First-principles data

When AuGaSeTe in P-6m2 is calculated with DFT-LDA, the formation energy from the elements is -0.05 eV per atom.

We ran PET-OMAD-S (machine-learned potential) on CdHfF6 in P4/mmm (P4/mmm order with 33% unlike pairs) and found that its configurational energy (Fm-3m ordering taken as zero) is 248.1 meV per atom.

We ran hybrid DFT (HSE06) on SrLaZnNbO6 in P1 and found that its theoretical band gap is 4.96 eV.

We ran PBEsol+D3 on N in P-1 (at 1 GPa) and found that its theoretical band gap is 6.25 eV. When N2 (Pa-3) is measured, the optical gap is 8.5 eV (film, 6 K, VUV absorption).